Simulation summary

Q: What does PET-MAD-S 1.6 (machine-learned potential) give for rhombohedral ScCuGa₂ (R-3m)?
A: The lowest optical phonon at the zone centre (negative if imaginary) is 109.9 cm⁻¹.

Task: estimate the DFT-r2SCAN result for B20 ruthenium monosilicide (-0.5% [110] uniaxial strain).
Answer: computed smallest direct gap 0.411 eV
Measurements on unstrained RuSi (P213) find a band gap of 0.31 eV (activated resistivity).